Calculated properties

MgSb$_2$S$_4$ (space group Pnma, no. 62) by r2SCAN+rVV10 → crystallographic density D$_x$ 4.14 g/cc, cohesive energy E$_c$ 3.53 eV atom⁻¹
β-BiKSe$_2$ by HSE06 hybrid DFT → hole density-of-states effective mass (HSE06) 10.30 m0, HSE06 electron DOS mass 0.32 m0, p-type Fermi surface complexity factor calculated with the HSE06 hybrid functional 19.1, smallest eigenvalue of the HSE06 hole effective mass tensor 1.01 m0, m$_h$* in the heaviest direction (HSE06) 10.74 m0, minimum same-k energy spacing between the topmost valence band and the next near the valence band maximum in HSE06 0.44 eV
AlGa$_2$ZnLaP$_4$O (space group P6$_3$mc, no. 186), temperature: 300 by HSE06 hybrid DFT → lattice part of the thermal conductivity parallel to c at 300 K (Boltzmann transport theory, HSE06 hybrid DFT) 8.65 W/m-K
Bi$_3$Sr (space group C2/m, no. 12) by r2SCAN meta-GGA → atomic volume 37.1 Å^3/atom
BeZn$_3$S$_4$ (space group P$\bar{4}$m2, no. 115) by r2SCAN meta-GGA → crystallographic density D$_x$ 3.80 g/cc, decomposition energy (negative if stable) 26 meV/atom, cohesive energy E$_c$ 3.52 eV atom⁻¹
TaFe$_7$O$_{12}$ (space group C2/m, no. 12) by r2SCAN meta-GGA → atomic volume 11.1 Å^3/atom
Ti$_6$Si$_2$C (space group P$\bar{6}$2m, no. 189) by r2SCAN meta-GGA → B$_0$ 169 GPa
low quartz (SiO$_2$), (10$\bar{1}$1) face by r2SCAN meta-GGA → surface energy γ 1.26 J/m2 [experiment: surface energy = 0.5 J/m² (quartz, (10-11) face, 77 K)]
SrGe$_5$P$_6$Se$_{18}$ (space group Pc, no. 7) by r2SCAN+rVV10 → calculated energy gap 1.90 eV
Ga$_4$Au$_3$Cs (space group P4/mmm, no. 123) by r2SCAN+rVV10 → net magnetization 0.00 μB/atom
CuCsO (space group I4$_1$/amd, no. 141) by r2SCAN meta-GGA → B$_0$ 26 GPa
NbTiN$_4$ (space group Cmcm, no. 63) by r2SCAN meta-GGA → net magnetization 0.00 μB/atom
SnKSb (space group P3m1, no. 156) by HSE06 hybrid DFT → atomic volume 37.0 Å^3/atom [experiment: SnKSb (P63mc): volume = 35.89 Å³/atom (diffraction)]
Sn$_2$MgLi$_2$Te$_4$ (space group R$\bar{3}$m, no. 166) by r2SCAN+rVV10 → crystallographic density D$_x$ 5.22 g/cc, decomposition energy (negative if stable) 60 meV/atom, cohesive energy E$_c$ 3.13 eV atom⁻¹
SrB3C3 (space group Pm-3n) by phonons alone in r2SCAN, at 300 K → electron mean free path λ at 300 K (r2SCAN) 3.6 nm
Al$_3$Ga$_5$Cu$_3$ (space group I4mm, no. 107) by r2SCAN meta-GGA → root-mean-square band velocity at E$_F$ 9.90 10⁵ m/s, a-axis plasma frequency 7.86 eV, b-axis plasma frequency 7.86 eV, plasma energy along the c direction 4.43 eV
Ni$_4$Se$_2$ClO$_6$F$_3$ (space group Pc, no. 7), temperature: 300 by Boltzmann equation in PET-OMat, on a structure that the potential relaxed and DFT didn't → relative weight of the Wigner coherence term in κ$_{lat}$ at 300 K (BTE with an ML interatomic potential) 20.15 %, four-phonon scattering rate normalized to the total rate for heat-carrying phonons at 300 K (BTE with MLP force constants) 6.9 %, MFP below which phonons contribute 50% of κ$_{lat}$ at 300 K (ML potential, BTE) 21.7 nm, lattice thermal conductivity κ$_a$ at 300 K (Boltzmann transport, ML potential) 1.88 W/m-K, κ$_L$ along b at 300 K (BTE, MLIP) 2.14 W/m-K, MLIP-based BTE lattice thermal conductivity along c at 300 K 2.56 W/m-K
Al$_2$PbO$_4$ (space group Ama2, no. 40) by r2SCAN meta-GGA → B$_0$ 74 GPa
TbNdCa$_3$Te$_2$Se$_3$ (space group R3m, no. 160) by r2SCAN+rVV10 → atomic volume 27.6 Å^3/atom
IrSm$_3$O$_7$ (space group P2$_1$2$_1$2$_1$, no. 19) by r2SCAN meta-GGA → modulus of elasticity in shear 67 GPa, Young's modulus E 172 GPa
IrTe$_3$ (space group Im$\bar{3}$, no. 204) by Meep, on r2SCAN+rVV10 → wire-grid extinction ratio (ER) at λ = 365 nm 32.2 dB, wire-grid transmittance T at λ = 365 nm 65 %
Os$_4$TaHfSc$_2$ (space group P4/mmm, no. 123) by r2SCAN meta-GGA → bulk resistivity at room temperature 3.6 uOhm cm
MgBe3Te4 (space group I-42m) by r2SCAN meta-GGA → modulus of elasticity in shear 30 GPa, Young's modulus E 75 GPa
Be$_2$ZnTe$_3$ (space group Cc, no. 9) by r2SCAN meta-GGA → crystallographic density D$_x$ 5.27 g/cc, decomposition energy (negative if stable) 10 meV/atom, cohesive energy E$_c$ 3.14 eV atom⁻¹
perovskite SrHfS3 (space group Pnma), gap: G0W0, wavelength: 248, thickness: 500 by r2SCAN+rVV10 with independent particles and G0W0's gap, at long wavelengths → long-wavelength refractive index (IPA) 2.59, zero-frequency birefringence at the independent-particle level 0.040
Hg2WO4 (space group Pc) by HSE06 hybrid DFT → net magnetization 0.00 μB/atom
TiBeN$_2$ (space group P3m1, no. 156) by r2SCAN meta-GGA → atomic volume 8.8 Å^3/atom
Sn$_4$Mn$_4$Ca$_3$Na (space group P4mm, no. 99) by r2SCAN meta-GGA → B$_0$ 44 GPa
CdMn7In16O32 (space group C2) by r2SCAN+U → E$_f$ -1.89 eV atom⁻¹
WMgNa$_4$O$_6$ (space group C2, no. 5) by HSE06 hybrid DFT → calculated minimum direct energy gap 5.07 eV
BiLa$_3$O$_7$ (space group Cmcm, no. 63) by r2SCAN meta-GGA → calculated energy gap 1.83 eV
Si2As2O7 (space group C2) by r2SCAN meta-GGA → crystallographic density D$_x$ 3.01 g/cc, decomposition energy (negative if stable) 48 meV/atom, cohesive energy E$_c$ 5.35 eV atom⁻¹